Computed values

With r2SCAN+SOC, we obtain for a Sb atom occupying a P lattice site (Sb_P) in rhombohedral Y8As4P3S (R-3m) (1-in-6 replacement) a density of states within about 0.4 eV of the Fermi level of 0.164 states/eV per atom.
Calculations on a P atom occupying an O lattice site (P_O) in orthorhombic Zr4C3O (Cmmm) (1-in-4 replacement) with r2SCAN+rVV10 yield a density of states within about 0.4 eV of the Fermi level of 0.236 states/eV per atom.
Calculations on a neutral Al-on-Pt antisite in RhPtNiAl3 (P4mm) (24-atom cell) with r2SCAN yield a largest shift of a host atom of 0.108 Å.
With PBEsol, we obtain for ZrTa3Pt2Ge4 (Cm) a volume of 17 Å³/atom.
With PET-OMat-S+D3(BJ) (machine-learned potential), we obtain for monoclinic indium(III) chloride (C2/m) a shear modulus (Hill average) of 8.67 GPa, a Young's modulus (Hill average) of 21.98 GPa and a Poisson's ratio (Hill average) of 0.268.
Calculations on a 2D sheet of rhombohedral Bi2BaO4 (R-3m) (3-layer) with HSE06+D3 yield a mean distance to the nearest neighbour of 2.187 Å, a height between the outermost atoms of 27.43 Å and a mean spacing of the layers of 10.39 Å.
Calculations on an Al atom occupying a Ni lattice site (Al_Ni) in orthorhombic NiTi4C2 (Cmcm) (1-in-6 replacement) with r2SCAN yield a density of states within about 0.4 eV of the Fermi level of 0.560 states/eV per atom.
With PBEsol, we obtain for the (010) surface of Ga2Al3AsSb4 (Cm) (6.4 Å film) a calculated band gap of 0.0 eV.
With PBEsol, we obtain for tetragonal Zn2Ag2Ca (100) (I4/mmm) (t_film = 4.1 Å) (remark: doubtful) a density of states within about 0.2 eV of the Fermi level of 0.411 states/eV per atom.
With HSEsol, we obtain for orthorhombic zirconium monogermanide (Pnma) a density of states within about 0.4 eV of the Fermi level of 0.233 states/eV per atom.
Calculations on tetragonal ZnPd2Ta (110) (P4/mmm) (t_film = 8.0 Å) with PBEsol yield a surface energy of 2.2 J/m2.
Calculations on a Se atom occupying a Te lattice site (Se_Te) (site 3 of 5) in monoclinic Ge7S2Te5 (Cm) (1-in-15 replacement) with HSE06 yield a substitution energy of -0.2 eV.
With MEAM (force field), we obtain for the (110) surface of Mn5FeCo4 (P4/mmm) (7.9 Å film) a surface energy of 1.6 J/m2.
With r2SCAN, we obtain for triclinic Ba2PN3 (001) (P-1) (t_film = 12.5 Å) a surface energy of 0.9 J/m2.
Calculations on a Zr atom occupying a Mg lattice site (Zr_Mg) in beta-magnesium silicide (1-in-32 replacement) with r2SCAN (remark: doubtful) yield a mean distance from the doped site to its 4 nearest neighbours of 2.705 Å.
Calculations on monoclinic PrSr2SbO6 (P21/c) with PBEsol yield a lattice constant a of 5.850 Å, a lattice constant b of 5.974 Å, a lattice constant c of 10.16 Å and a β of the conventional cell of 124.8 °. In the lab, it shows a = 5.879 Å (powder X-ray diffraction, on the paper's own axes).
Calculations on orthorhombic Cu3Sr2S3O2 (Imm2) with LDA yield a formation energy of -1.3 eV/atom.
Calculations on the neutral C interstitial (C_i) in tetragonal SnGa4Zn3Ca2 (P-4m2) (30-atom cell, μi = μi(pure element)) with BLYP (remark: doubtful: it includes the strain energy of another functional's geometry) yield a formation energy of 2.4 eV.
Calculations on S substituting for O in Ba3SnO (Imma) (1 in 6) with BEEF-vdW (remark: doubtful: it includes the strain energy of another functional's geometry) yield a substitution energy of 1.9 eV.
Calculations on tetragonal Al5CuIr4 (P4/mmm) with PBEsol yield a volume of 13 Å³/atom.
With PET-OMat-S (machine-learned potential), we obtain for orthorhombic Ir2RbCs3Cl2Br10 (Pmm2) a shear modulus (Hill average) of 4.66 GPa, a Young's modulus (Hill average) of 11.93 GPa, a highest zone-centre vibration of the computed cell of 288.5 cm⁻¹, an energy of mixing from Cs2IrClBr5 and Rb2IrClBr5 in the I4mm structure of 0.967 meV/atom, a Poisson's ratio (Hill average) of 0.280 and a longitudinal speed of sound in a polycrystal of 1.838 km/s.
With r2SCAN, we obtain for tetragonal TaScBa2O6 (P4/mmm) a volume of 14 Å³/atom.
Calculations on a Cl atom occupying a S lattice site (Cl_S) in hexagonal ordered InSe0.75S0.25 (P63mc) (1-in-6 replacement) with r2SCAN+D3(BJ) yield a lattice constant a of 3.998 Å, a lattice constant c of 33.46 Å, a mean distance from the doped site to its 3 nearest neighbours of 2.732 Å and a change in volume per atom of 0.509 %.
Calculations on monoclinic Pb3S2Se (010) (P21/m) (t_film = 9.0 Å) with HSE06 (remark: doubtful: the cells may differ in a second way, such as a distortion that only some of them made, so their differences needn't come from the stated change) yield a calculated smallest direct gap of 1.429 eV.
Calculations on a Hg atom occupying a Ga lattice site (Hg_Ga) (site 1 of 3) in orthorhombic Ga4CuAu3Sr2 (C222) (1-in-12 replacement) with optB88-vdW (remark: doubtful: it includes the strain energy of another functional's geometry) yield a substitution energy of 0.6 eV.
With r2SCAN, we obtain for tetragonal Ni5ZrAs (P4/mmm) a lattice constant a of 3.735 Å and a lattice constant c of 6.554 Å.
With r2SCAN, we obtain for a (001) thin film of thulium (approx. thickness 8 Å, La instead of the outermost Tm) (remark: doubtful: the cell isn't fully relaxed) a calculated band gap of 0.0 eV.
Calculations on a 2D sheet of trigonal CdCa2I6 (P-31m) (2-layer) with rVV10 yield a cleavage energy of 0.3 J/m2.
Calculations on rhombohedral VTa2HfC3 (R3m) with r2SCAN+SOC yield a density of states within about 0.4 eV of the Fermi level of 0.543 states/eV per atom.
Calculations on AgSbTe2 (C2/m) with GAM yield a calculated band gap of 0.0 eV. Measurements on AgSbTe2 (alloy, Fm-3m) find a band gap of 0.3 eV (optical reflectance).
Calculations on Hf substituting for Sc in Sc2TiB6 (P-31m) (1 in 12) with PBEsol yield a substitution energy of -0.7 eV.
Calculations on the (001) surface of La6CN2 (P-1) (8.3 Å film) with HSE06 (remark: doubtful: it includes the strain energy of another functional's geometry) yield a surface energy of 0.6 J/m2.